{"compound": "W₂Cu₅Pt₇Pd₂", "space_group": "#121", "method": "r²SCAN", "density of states within about 0.4 eV of the Fermi level [states/eV per atom]": 0.586}
{"compound": "KNa₄I₅", "space_group": "#71", "method": "PBEsol+D3", "calculated band gap [eV]": 3.4}
{"compound": "ZrSiS", "space_group": "#129", "system": "biaxially strained by -3% in the (110) plane", "method": "GGA-PBEsol", "volume [Å³/atom]": 16, "experimental value": "unstrained ZrSiS (P4/nmm): volume 16.95 Å³/atom (diffraction)"}
{"compound": "K₂PdO₂", "space_group": "#36", "method": "r²SCAN", "onset of strong absorption (10 per μm) [eV]": 3.775, "refractive index at 589 nm": 2.273, "refractive index at 193 nm": 0.976, "extinction coefficient at 193 nm": 0.990}
{"compound": "SnBiTe₃", "space_group": "#162", "method": "r2SCAN+D3(BJ)", "volume [Å³/atom]": 36}
{"compound": "MnPt₅Ga₄", "space_group": "#123", "method": "WC", "net magnetic moment [μB/atom]": 0.4}
{"compound": "SrAl₂TiO₆", "space_group": "#155", "method": "SevenNet-l3i5 (machine-learned potential)", "remark": "without LO-TO splitting", "highest zone-center phonon frequency [cm-1]": 806}
{"compound": "ZrScC4", "space_group": "P6/mmm", "system": "on the lattice of ZrScB4", "method": "r²SCAN", "mean distance to the nearest neighbour [Å]": 2.061, "mean distance from the C site to its 3 nearest neighbours [Å]": 1.821}